crystal, symmetry, system, functional, volume per atom [Å³/atom], experiment
ordered W₀.₇₅Mo₀.₂₅Se₃, P4, under an applied pressure of 1 GPa, PBE+D3(BJ), 26.5, -
Cd₄SSeTe₂, Pm, under an applied pressure of 0.5 GPa, PBEsol, 30.5, -
CsKMoF₆, F4̄3m, uniaxial strain ∥ [111]: +0.8%, LDA, 16.9, -
Nb5C2N3, R-3m, at 8 GPa, PBEsol, 10.5, -
NiPS₃, C2/m, -, rev-vdW-DF2, 18.1, -
Ir₇Pt, Cmmm, (010) in-plane biaxial strain of -1.2%, r2SCAN, 14.2, -
Pt₃Zn₃Sb₂, Pmm2, -, PET-OMat-S (machine-learned potential), 17.7, -
CdZn7S6Te2, P3m1, +1% biaxial strain in the (11-20) plane, PBEsol, 22.2, -
Sn₂GeSiO₈, C2/m, -, LAK, 10.4, -
Ba2Cd2BiAsF2, P4mm, +0.5% biaxial strain in the (001) plane, PBE, 25.9, -
AgScSSe, Cc, -, PET-OMat-S (machine-learned potential), 26.3, -
Pb2SeTe, R-3m, +1% biaxial strain in the (0001) plane, PBEsol, 31.1, -
ordered Sn₀.₅Ge₀.₅O₂, P321, under an applied pressure of 0.5 GPa, MACE-MPA-0 (machine-learned potential), 20.8, -
Au₂Ni₂Pd₂InGe, P3m1, under an applied pressure of 6 GPa, PBEsol, 14.7, -
ordered Hf₀.₅Ti₀.₅O₂, P4̄m2, -, PET-MAD-S 1.6 (machine-learned potential), 10.5, -
AgNbO3, R-3, -, PBE, 13.9, "AgNbO3 (Pbcm): volume = 12.15 Å³/atom (292 K, diffraction)"
Ga₄P₂AsSb, Amm2, uniaxial strain ∥ [100]: -1.5%, PBE, 23.5, -
TaSi3C2Ge2, P3m1, -, GFN1-xTB (tight binding), 15.3, -
ordered In₀.₂₅Al₀.₇₅P, R3m, -, PET-OMAD-S (machine-learned potential), 21.6, -
ordered InP₀.₂₅As₀.₇₅, Amm2, -, PET-MAD-S 1.6 (machine-learned potential), 27.7, -
InGaPSb, R3m, -, PET-OMAD-S (machine-learned potential), 26.9, -
Y₂InGaO₆, P6̄m2, -, revPBE, 13.9, -
MgAg2SiS4, I-4, -, BLYP, 23.5, -
La8N4S3Se3, Pm, -, MACE-MPA-0 (machine-learned potential), 25.7, -
ScZnAlO₄, R3m, -, PBEsol, 10.7, -
anti-CdCl2-type Cs₂O, R3̄m, (0001) in-plane biaxial strain of +1%, PET-OMat-S (machine-learned potential), 37.2, unstrained Cs2O (R-3m): volume = 33.10 Å³/atom (diffraction)
HfZr4O10, I4/m, +1.5% biaxial strain in the (100) plane, PBE, 11.4, -
rutile SnO₂, -, under an applied pressure of 5 GPa, PBEsol, 11.9, SnO2 (P42/mnm) at ambient pressure: volume = 11.97 Å³/atom (diffraction)
ZnS, P63mc, started as P63mc (form 1), Stillinger-Weber (force field), 19.7, "ZnS (16-layer polytype, P63mc): volume = 19.78 Å³/atom (diffraction)"
BiPO₄, Cmcm, (010) in-plane biaxial strain of +1.5%, PBEsol, 13.6, unstrained BiPO4 (P21/m): volume = 13.44 Å³/atom (diffraction)
SnPb₂Se₂Te, P3̄m1, -, PBEsol, 29.3, -
SnCSi₆, P4̄2m, uniaxial strain ∥ [001]: +0.75%, PBE, 19.1, -